First-principles data

[r²SCAN+D3(BJ)] In3P2As [Imm2]: calculated bandgap energy = 0.87 eV
[r²SCAN+rVV10] CrMoB8 [C2/m]: calculated bandgap energy = 0.00 eV
[SCAN] Al3LuO6 [#146]: calculated bandgap energy = 5.87 eV
[HSE06@PBE] HfO2 [#29], uniaxial ε_[010] = +1.6%, ε⊥ = 0: calculated bandgap energy = 6.26 eV; vs experimental value: unstrained HfO2 (phase not stated): band gap = 5.65 eV (300 K)
[DFT (r2SCAN)] Y2ScGaO6 [R3]: calculated bandgap energy = 4.85 eV
[DFT-LDA] PtHfSe4 [#10], (100) in-plane biaxial strain of +1%, no out-of-plane cell relaxation (remark: doubtful: the gap is so narrow that the bands may be crossed or inverted): calculated bandgap energy = 0.11 eV
[PBE0@PBE] SnGeSiN4 [#8]: calculated bandgap energy = 3.02 eV
[GW (G0W0 from PBEsol)] AlP [#216], cell parameters taken from AlAs: calculated bandgap energy = 2.48 eV; vs experimental value: unstrained AlP (F-43m): band gap = 2.45 eV (300 K, indirect absorption edge)
[DFT (PBEsol)] Al2MnB6 [#12]: calculated bandgap energy = 0.00 eV
[DFT (PBEsol)] Zn3Cd3S5Se [#156]: calculated bandgap energy = 1.13 eV
[DFT (PBEsol)] Ga3P2As [#156], under 6 GPa pressure: calculated bandgap energy = 1.13 eV
[optB88-vdW] In2GaAl3P6 [P-4m2], -3% biaxial strain in the (110) plane, other dimensions held: calculated bandgap energy = 1.41 eV
[GFN1-xTB (tight binding)] R8 Ge, +1% (0001) biaxial strain: calculated bandgap energy = 0.00 eV
[PBE0] MnPS3 [#12], uniaxial [010] strain of +0.75%: calculated bandgap energy = 3.66 eV; vs experimental value: unstrained MnPS3 (monoclinic, C2/m): band gap = 3.0 eV
[DFT-LDA] ordered MnHg0.5Cd0.5 [#225], uniaxial ε_[111] = +2.4%, ε⊥ = 0: calculated bandgap energy = 0.00 eV
[HSE06@PBE] ordered Al0.75Ga0.25N [#221]: calculated bandgap energy = 3.17 eV; vs experimental value: Al0.75Ga0.25N (alloy, wurtzite, P63mc): band gap = 5.25 eV (film, 300 K, deep-UV photoluminescence)
[RPBE] MgInAlO4 [R3m]: calculated bandgap energy = 2.83 eV
[PBE0] Ga3AsSb2 [#44], [010], [001] shear strain component = +1.8%: calculated bandgap energy = 1.33 eV
[DFT (PBE)] K4GeCS6 [Cm], on the lattice of Ag4GeCS6: calculated bandgap energy = 1.76 eV
[DFT-LDA] InAlZrC [#187]: calculated bandgap energy = 0.00 eV
[r²SCAN+D4] Ca3Ga [Fm-3m], at 2 GPa: calculated bandgap energy = 0.00 eV
[HSE06@PBE] M'-TaYO4, +1.5% (100) biaxial strain: calculated bandgap energy = 5.95 eV; vs experimental value: TaYO4 (P2/c): optical gap = 5.1 eV (at an unstated temperature, from absorption and luminescence, on a powder)
[PBE+D2] ordered Ga0.75In0.25P0.75Sb0.25 [#25]: calculated bandgap energy = 0.26 eV
[DFT (PBEsol)] GeSi3 [C2], -1.5% biaxial strain in the (001) plane (remark: doubtful: the gap is so narrow that the bands may be crossed or inverted): calculated bandgap energy = 0.02 eV
[DFT-LDA] Sc2Ge3Te6 [R3m], -1% biaxial strain in the (0001) plane: calculated bandgap energy = 0.00 eV
[HSEsol] TiSrO3 [#99]: calculated bandgap energy = 3.30 eV; vs experimental value: TiSrO3 (Pm-3m): band gap = 3.2 eV (powder, photoelectrochemical photocurrent spectrum)
[HSE06@PBE] InAl3O6 [R3], +1% biaxial strain in the (0001) plane: calculated bandgap energy = 5.28 eV
[DFT (r2SCAN)] ordered Si0.5Ge0.5 [#15], under 2 GPa pressure: calculated bandgap energy = 0.70 eV; vs experimental value: Si0.5Ge0.5 (alloy, amorphous): optical gap = 1.43 eV (film, hydrogenated a-Si,Ge:H, about 50 at.% Ge, magnetron sputtered, Tauc plot)
[DFT (PBEsol)] Sn2CuAg2Ni3 [#25], (001) in-plane biaxial strain of +3%, no out-of-plane cell relaxation: calculated bandgap energy = 0.00 eV
[DFT (PBE)] Al4B3P7 [#8]: calculated bandgap energy = 0.85 eV
[DFT (PBE)] WHfO5 [#31]: calculated bandgap energy = 1.09 eV
[HSE06@PBE] Zr2PbSnO6 [#25]: calculated bandgap energy = 2.38 eV